Formula; Space group; System; Theory; Remark; Calculated band gap [eV]; experiment
Pt2Ga3; P-3m1; -; AM05; -; 0.00; -
rhombohedral Al3GaO6; No. 148; -1% biaxial strain in the (0001) plane; HSE06@PBE; -; 6.71; Al3GaO6 (alloy, R-3c): band gap 7.88 eV (film, XPS energy-loss onset)
cubic Br3CsPb; No. 221; at 2 GPa; GGA-PBEsol; -; 1.36; -
S6Sn2Zr; -; free-standing 2D crystal; HSE06@PBE; -; 1.86; -
orthorhombic Ge2HfO8Zr; No. 21; on the lattice of HfZrMo2O8; HSEsol; -; 4.05; -
cubic F6GeKNa; No. 216; -; HSE06@PBE; -; 8.36; -
trigonal MgO2Zn; No. 156; -; GGA-PBEsol; -; 1.37; Mg0.5Zn0.5O (alloy): band gap 4.5 eV (film)
trigonal Al2GaN3; No. 156; P3m1 order with 17% unlike pairs; GGA-PBEsol; -; 2.89; Al2GaN3 (alloy, P63mc): band gap 4.87 eV (film, optical transmittance and reflectance)
tetragonal perovskite O3PbTi; -; +1.6% biaxial strain in the (001) plane, other dimensions held; HSE03; -; 2.70; -
trigonal AlInN2; No. 156; +1.5% biaxial strain in the (0001) plane; GW (G0W0 from PBE); -; 2.07; Al0.5In0.5N (alloy, wurtzite, P63mc): optical gap 2.56 eV (film, sputtered on sapphire, degenerate n-type 10^20-10^21 cm-3, Burstein-Moss shifted)
monoclinic MgTe8Zn7; No. 6; -; GGA-PBEsol; -; 1.27; -
LiCrTiO4; Imma; +1.6% biaxial strain in the (010) plane; DFT-LDA; -; 0.86; -
trigonal Hg3S5SeZn3; No. 156; +2% biaxial strain in the (0001) plane; LAK; -; 0.39; -
cubic AgO3Ta; -; +1.5% biaxial strain in the (001) plane; HSEsol; -; 3.24; -
hexagonal MnSe; No. 186; -; PBE0; not the ground state; 2.38; MnSe (P63mc): band gap 3.5 eV (nanostructure, optical gap)
Y2Sc5InN8; Cmmm; +0.75% shear strain between [010] and [001]; HSE; -; 1.50; -
trigonal HfS2Se2Zr; No. 164; -; DFT-LDA; doubtful: the gap is so narrow that the bands may be crossed or inverted; 0.06; -
CuBiF4; R-3m; at 10 GPa; HSE03; -; 2.30; -
wurtzite AlP; -; +1% uniaxial strain along [11-20]; GW (G0W0 from PBE); -; 2.60; unstrained AlP (F-43m): band gap 2.52 eV
ZrHfN2; Pmmn; on the lattice of ZrTiN2; GGA-PBE; -; 0.00; -
TlAlSb2; P-4m2; -; revPBE; -; 0.00; -
monoclinic AlB2GaN4; No. 8; +1.2% biaxial strain in the (001) plane; HSE06@PBE; -; 5.41; -
Y2PtSnO6; R-3; on the lattice of La2PtSnO6; GGA-PBE; -; 0.00; -
monoclinic NbSe6Te2W3; No. 6; +1.6% uniaxial strain along [010], other dimensions held; WC; -; 0.00; -
tetragonal HfO4Zr; No. 115; +3.6% uniaxial strain along [001]; GGA-PBEsol; -; 4.33; -
alpha-cristobalite O2Si; No. 92; +2.4% uniaxial strain along [100]; PBE0@PBE; -; 8.11; unstrained O2Si (phase not stated): band gap 9.0 eV (indirect)
tetragonal AlSe2Tl; No. 140; -; GW (G0W0 from PBE); -; 1.10; -
MoVS4; P-6m2; -1% uniaxial strain along [1-100]; GGA-PBEsol; -; 0.00; -
orthorhombic Ge2NiPd; No. 26; -; r²SCAN; -; 0.00; -
hexagonal CaMg4Y; No. 187; -1.6% biaxial strain in the (0001) plane; GGA-PBE; -; 0.00; -
tetragonal O8TiZr3; No. 121; -; HSE; -; 5.02; -
Li2ClBr; P3m1; -1% biaxial strain in the (0001) plane; GGA-PBE; -; 5.18; -